First-principles data

## CaV2In4 (I4/mmm)
PET-OMat-S (machine-learned potential) results
remark: not the ground state
cell volume per atom: 21 A^3/atom

## SrGa2 (strontium digallide) (P6/mmm)
PET-OMAD-S (machine-learned potential) results
cell volume per atom: 25 A^3/atom

## MnFe2Ga (P4/mmm)
HSE results
remark: doubtful
cell volume per atom: 14 A^3/atom

## ZrMo3 (Immm)
r²SCAN results
cell volume per atom: 17 A^3/atom

## Ge4S3Te (Amm2)
PET-MAD-S 1.6 (machine-learned potential) results
cell volume per atom: 23 A^3/atom

## C2H8FN4O4P (Cc), 4.5 GPa
r2SCAN+D3(BJ)-ATM results
cell volume per atom: 8 A^3/atom
experimental value: C2H8FN4O4P (Cc) at ambient pressure: volume = 9.40 Å³/atom (120 K, diffraction)

## Rb2LiNiF6 (Fm-3m)
GGA-PBEsol results
cell volume per atom: 13 A^3/atom

## NiGeO3 (R32), ordered R32 structure with 75% unlike-atom pairs
r²SCAN results
cell volume per atom: 10 A^3/atom

## AgNCO (Cmcm), at 6 GPa
HSE06+D3 results
cell volume per atom: 13 A^3/atom

## Ga4Al2N5P (Cm)
GGA-PBEsol results
cell volume per atom: 12 A^3/atom

## RuAs4 (C2221)
HSE results
cell volume per atom: 19 A^3/atom

## TaCo6Si5 (Cmmm), 6 GPa
HISS results
cell volume per atom: 10 A^3/atom

## anticotunnite magnesium germanide
GGA-PBEsol results
cell volume per atom: 20 A^3/atom

## Li2MgSn (F-43m)
GGA-PBEsol results
cell volume per atom: 19 A^3/atom

## ordered Sn0.25Si0.75O2 (Immm), -1.5% [100] uniaxial strain
r²SCAN results
cell volume per atom: 9 A^3/atom

## CTl4Cl6O (R3m)
r2SCAN+rVV10 results
cell volume per atom: 28 A^3/atom

## S (sulfur) (P3221)
MACE-MPA-0+D3(BJ) (machine-learned potential) results
cell volume per atom: 26 A^3/atom
experimental value: S (Fddd): volume = 25.52 Å³/atom (diffraction)

## chalcopyrite copper gallium sulfide (I-42d)
CHGNet 0.3.0 (machine-learned potential) results
cell volume per atom: 19 A^3/atom
experimental value: volume = 18.72 Å³/atom (diffraction)

## BeLi2F4 (I-42m)
r²SCAN results
cell volume per atom: 10 A^3/atom
experimental value: BeLi2F4 (R-3): volume = 10.82 Å³/atom (diffraction)

## Mo2O2ICl7 (P1), -1.5% biaxial strain in the (100) plane
rev-vdW-DF2 results
cell volume per atom: 23 A^3/atom

## In4Sn4Bi3Sb (P-43m), at 2 GPa
r²SCAN results
cell volume per atom: 32 A^3/atom

## SnGe12C3 (Pm)
GFN1-xTB (tight binding) results
cell volume per atom: 20 A^3/atom

## TiGe3 (Cmcm)
rVV10 results
cell volume per atom: 18 A^3/atom

## Al2Au2Sn (P3m1)
MACE-MPA-0 (machine-learned potential) results
cell volume per atom: 21 A^3/atom